{"formula": "CaCuIn", "sg": "P31m", "case": "neutral Cu vacancy (next to 3 Ca and 6 In), 27-atom cell", "xc": "r2SCAN+SOC", "D(E) averaged from about 0.4 eV below to about 0.4 eV above EF [states/eV per atom]": 0.525}
{"formula": "Ta2VO6", "sg": "C2/m", "xc": "r2SCAN", "net magnetic moment μ [Bohr magnetons per atom]": 0.33}
{"formula": "beta-InSe", "sg": "P63/mmc", "xc": "DD-RSH-CAM", "calculated width of the largest electronic gap close to EF [eV]": 1.527, "calculated occupied-unoccupied gap [eV]": 1.527, "measured": "band gap 1.34 eV (12 K, photoluminescence)"}
{"formula": "Cs3RbHg4", "sg": "P1", "xc": "r2SCAN", "cell volume per atom [A^3/atom]": 47.3}
{"formula": "orthorhombic PtSi", "sg": "Pnma", "case": "(001) surface, 11.8 Å film", "xc": "PBEsol", "surface energy per unit area [J/m^2]": 1.72}
{"formula": "KAsF4", "sg": "C2", "xc": "PBEsol", "median of the optical transition energies [eV]": 9.836}
{"formula": "BaZnSe2", "sg": "P4_2/m", "xc": "MACE-MPA-0 (machine-learned potential)", "formation enthalpy [eV atom⁻¹]": -1.29}
{"formula": "NaFeH3 (11-20) surface", "sg": "P6_3/mmc", "case": "5.0 Å thin film", "xc": "HSE06", "remark": "doubtful: the cells may be in different spin or electronic states, so their differences needn't come from the stated change", "max. atomic spin moment ms [μ_B]": 1.966}